Calculated properties

r2SCAN+rVV10 run on monoclinic Sn₅TeS₄ (space group Cc), temperature: 300 finished: largest eigenvalue of κ_lat (r2SCAN, phonon BTE, T = 300 K) = 1.85 W/(m·K), isotope-pure κ_ph at T = 300 K, averaged over directions (BTE, r2SCAN) = 1.21 W/(m·K), four-phonon scattering rate of heat-carrying phonons normalized to their total rate at 300 K (Boltzmann equation, r2SCAN functional) = 8.5 %, r2SCAN BTE mean free path Λ_50 at 50% thermal conductivity accumulation at 300 K = 38.6 nm, lattice thermal conductivity along the a axis at 300 K from the Boltzmann transport equation with r2SCAN = 1.23 W/(m·K), κ_L along b at 300 K (r2SCAN, phonon BTE) = 0.64 W/(m·K)
r2SCAN+rVV10 run on rhombohedral ClO₃F (space group R3m), (112̄0) slab finished: specific surface energy = 0.07 J/m^2
r2SCAN meta-GGA run on hexagonal Ta₂Fe₃Co intermetallic (space group P6₃/mmc) finished: density ρ = 12.20 g/cm3, decomposition energy (negative if stable) = 44 meV/atom, cohesive energy = 5.87 eV/atom, electronic density of states at the Fermi level N(E_F) = 1.00 per eV per atom
r2SCAN meta-GGA run on orthorhombic Li₃Mn₃Sn₂ intermetallic (space group Cmmm) finished: bulk modulus = 51 GPa
r2SCAN+rVV10 run on orthorhombic Ti₄Hg₂BiAgO₁₂ (space group Immm) finished: volume = 11.3 Å3/atom
r2SCAN+rVV10 run on trigonal Rb₂TlBi₃ intermetallic (space group P3̄m1) finished: net spin moment = 0.00 μB/atom
Boltzmann equation in PET-OMat, on a structure that the potential relaxed and DFT didn't run on BaLaTaVO6 (space group Pc), temperature: 300 finished: wave-like tunneling fraction of κ_L at 300 K from the Boltzmann transport equation with a machine learning potential = 18.79 %, relative contribution of four-phonon processes to the scattering of heat-carrying modes at 300 K, from the Boltzmann transport equation with a machine-learned potential = 7.9 %, phonon mean free path at 50% cumulative lattice thermal conductivity at 300 K (BTE, machine-learning potential) = 29.4 nm, a-axis lattice thermal conductivity at 300 K (BTE, machine-learned potential) = 2.26 W/(m·K), lattice thermal conductivity κ_b at 300 K from BTE calculations with an ML potential = 2.20 W/(m·K), phonon thermal conductivity along the c axis at 300 K from the BTE with an ML potential = 2.00 W/(m·K)
r2SCAN meta-GGA run on tetragonal Pd₅GaAs (palladium gallium arsenide) (space group P4/mmm), (101) slab finished: specific surface energy = 1.33 J/m^2
r2SCAN meta-GGA run on NiPd3Si4 (space group P21/m), (012) surface, no spin finished: work function = 4.80 eV
r2SCAN meta-GGA run on tetragonal Ag₂ZnIn₇ intermetallic (space group I4/mmm), (111) slab finished: specific surface energy = 0.52 J/m^2
r2SCAN meta-GGA run on delafossite CuLaO₂ (space group R3̄m) finished: volume = 18.1 Å3/atom; vs experiment: volume 18.10 Å³/atom (diffraction)
r2SCAN+rVV10 run on trigonal BaMg₂Bi₂ intermetallic (space group P3̄m1) finished: formation energy per atom = -0.79 eV/atom
r2SCAN with independent particles and HSE06's gap, at 589 nm run on monoclinic YSiHBrF₃ (space group Pm) finished: refractive-index anisotropy Δn at 589 nm (when below the direct energy gap) = 0.291, refractive index n at 589 nm (below the direct band gap) = 1.80
phonons alone in r2SCAN, at 300 K run on cubic MgPdBe₄ intermetallic (space group F4̄3m), spin-orbit: if heavy finished: phonon contribution to the electrical resistivity at 300 K = 28.28 micro-ohm cm, electron λ_mfp (300 K, r2SCAN, any SOC correction applied) = 18.5 nm
r2SCAN+rVV10 run on Tl5VO5 (space group P1), no spin finished: calculated E_g^dir = 2.06 eV
Boltzmann transport with scattering in proportion to the density of states (r2SCAN's bands fitted to HSE06's, with spin-orbit coupling) run on monoclinic Cs₃GeTe₃ (space group C2/c) finished: S (n-type, 10²¹ cm⁻³, 600 K, 1/τ ∝ DOS) = -6 μV/K, p-type Seebeck coefficient S (p = 10²¹ cm⁻³, T = 600 K, τ⁻¹ ∝ DOS) = 101 μV/K